Formula  Symmetry  System  Functional  Remark  Result  observed
SrAcO2I  I4mm  substitutional bromine impurity at the iodine site, substituted fraction x = 1/5  MVS  -  calculated widest band gap in the vicinity of the Fermi level 4.078 eV; calculated HOMO-LUMO energy gap ΔEHL 4.078 eV  -
Nb2Co2SiGe  P-4m2  -  OFR2  -  electron effective mass 0.25 m₀  -
Hf5S5Se3Te2  Cm  -  r2SCANh  -  calculated widest band gap in the vicinity of the Fermi level 0.729 eV; calculated HOMO-LUMO energy gap ΔEHL 0.729 eV  -
copper zinc silicon sulfide (Cu2ZnSiS4)  Pmn2_1  substitutional gallium impurity at the silicon site, substituted fraction x = 1/4  r²SCAN  -  lattice constant a 7.323 Å; unit-cell parameter b 6.442 Å; lattice constant c 6.139 Å; average distance from the dopant site to its 4 nearest neighbors 2.271 Å; volume change per atom 1.045 %  -
Mg3ScZn8  P3m1  neutral magnesium antisite on the zinc site (site 2 of 4), pure-element reservoirs, 36-atom supercell  r²SCAN  -  defect formation energy 0.7 eV  -
Fr2MgSeS  Ima2  -  LC-ωPBE  -  calculated energy gap 7.6 eV  -
A15 Nb3Te  -  -  r²SCAN  -  lattice constant a 5.266 Å; crystal density 9.240 g cm⁻³; avg. NN distance rNN 2.711 Å; mean interatomic distance between tellurium and its 12 nearest neighbouring atoms 2.944 Å  a = 5.261 Å
Cu6SbAsSe8  Amm2  -  HSE06  doubtful: it includes the strain energy of another functional's geometry  formation energy -0.1 eV/atom  -
NiCu3  I4/mmm  neutral hydrogen interstitial defect, 32-atom host supercell  PBEsol  -  DOS near EF (about ±0.4 eV) 0.547 states/eV per atom  -
Si8C2SnGe5  Fmm2  -  r²SCAN  -  crystal density 4.047 g cm⁻³; avg. NN distance rNN 2.266 Å; lattice constant a 7.461 Å; unit-cell parameter b 7.491 Å; lattice constant c 21.45 Å; mean interatomic distance between germanium and its 4 nearest neighbouring atoms 2.353 Å  -
PtN2  Pa-3  In substituting for Pt, 1 in 16  r²SCAN  -  lattice constant a 4.844 Å; average distance from the dopant site to its 6 nearest neighbors 2.185 Å; volume change per atom 1.500 %  -
MgAlScCd  I4/mmm  -  LDA  doubtful: it includes the strain energy of another functional's geometry  ΔE_mix vs. I4/mmm Mg2ScCd and I4/mmm Al2ScCd 25.64 meV atom⁻¹  -